Computed values

When CuAgGe4P6 (Cm) is calculated with HSEsol, the volume is 19.5 Å3/atom.
When Cu3Zn (P-6m2) is calculated with MACE-MPA-0 (machine-learned potential), the volume is 12.6 Å3/atom.
When In2Al4AsP3Sb2 (C2) is calculated with PET-MAD-S 1.6 (machine-learned potential), the volume is 25.3 Å3/atom.
We ran r2SCAN on Na2In4ICl5 (C2/m) and found that its volume is 29.8 Å3/atom.
We ran HSE06 on BaHgO2 (P63/mmc) and found that its volume is 23.9 Å3/atom. As measured, BaHgO2 (P6322) has a volume of 20.59 Å³/atom (diffraction).
We ran HSE06+D3 on LaFClI (R3m) (-1.5% biaxial strain in the (0001) plane) and found that its volume is 27.8 Å3/atom.
When Pt3Mg (Pm-3m) is calculated with OFR2, the volume is 15.0 Å3/atom. When Pt3Mg (P4/mmm) is measured, the volume is 14.00 Å³/atom (diffraction).
We ran SCAN on Sr2TiAlO6 (Fm-3m) and found that its volume is 11.4 Å3/atom.
We ran SCAN+rVV10 on CsNbI6 (R-3m) and found that its volume is 47.5 Å3/atom.
We ran HSE12s on Zr2PdNiCu2In2 (P-4m2) and found that its volume is 16.5 Å3/atom.
We ran PET-MAD-S 1.6 (machine-learned potential) on PbSnSSe (R3m) and found that its volume is 27.1 Å3/atom.
When BeMgZn2Te4 (P-42m) is calculated with HSE06, the volume is 28.3 Å3/atom.
When SbOBr (P4/nmm) is calculated with vdW-DF-cx, the volume is 19.8 Å3/atom.
We ran r2SCAN+D3(BJ) on AsOF (P-1) (remark: doubtful) and found that its volume is 15.5 Å3/atom.
We ran vdW-DF3-opt1 on Ba2InO3F (P4/nmm) and found that its volume is 17.2 Å3/atom.
When CuAgGeS2Te (Cm) (+3% biaxial strain in the (010) plane) is calculated with PBEsol, the volume is 23.0 Å3/atom.